Simulation summary

## Sr$_2$LuSbO$_6$ (I4/m)
r2SCANh results
volume: 14 Å³ per atom

## Fe$_6$Rh$_2$N (Cmmm)
DFT-r2SCAN results
largest atomic moment: 3.23 μB
magnetisation: 2.15 T
size of the spin polarisation at Fermi level: 39 %
lead of parallel spins over the best other order: 26.3 meV per magnetic atom

## AgThNSe (P4/nmm)
HSEsol results
calculated least direct gap: 1.64 eV
density: 9.35 g/cm³
energy above competing phases: -30 meV/atom

## RbAg$_3$Se$_2$ (C2/m)
DFT-PBE results
net moment: 0.0 μB per atom

## NaLiTiO3 (C2/m)
DFT-r2SCAN results
energy of formation: -2.8 eV per atom

## Rb$_2$KFeF$_6$ (I4/m)
r2SCAN+U results
remark: the magnetic order is undecided
net moment: 0.5 μB per atom

## Os$_3$As$_2$P$_4$ (P2/m)
DFT-HSE06 results
calculated band gap: 1.3 eV

## Tl4SiS4 (F-43m)
DFT-PBE results
volume: 37 Å³ per atom

## NiS$_3$ (Im-3)
r2SCAN+rVV10 results
density: 3.85 g/cm³
energy above competing phases: 158 meV/atom
cohesive energy: 3.72 eV/atom
states at Fermi level: 0.47 per eV per atom

## AgCl3 (P-6m2)
DFT-PBE results
net moment: 0.0 μB per atom

## NiCo$_2$SiS$_4$ (I-42m)
DFT-r2SCAN results
remark: the magnetic order is undecided
largest atomic moment: 2.17 μB
magnetisation: 0.51 T
size of the spin polarisation at Fermi level: 100 %
lead of parallel spins over the best other order: -0.1 meV per magnetic atom

## half-Heusler TaIrGe
DFT-r2SCAN results
density: 13.82 g/cm³
energy above competing phases: -190 meV/atom
cohesive energy: 7.02 eV/atom

## TmTa3O6 (P-62m)
DFT-PBE results
volume: 13 Å³ per atom

## Ho$_2$NiPt$_7$ (I4/mmm), pH: 7
a Pourbaix diagram (r2SCAN, with tabulated energies of ions and oxides) results
driving force to decompose in water at pH 7 and 0 V: 0.36 eV per atom
share of its atoms other than O and H that dissolve or leave as gas at pH 7 and 0 V: 20 %
volume of the solids with oxygen that it turns into at pH 7 and 0 V, over its own: 0.0

## MgBe$_2$As$_2$ (P-3m1)
DFT-r2SCAN results
density: 4.02 g/cm³
energy above competing phases: -63 meV/atom

## Ce$_3$B$_2$N$_4$ (Immm)
DFT-PBE results
bulk modulus: 150 GPa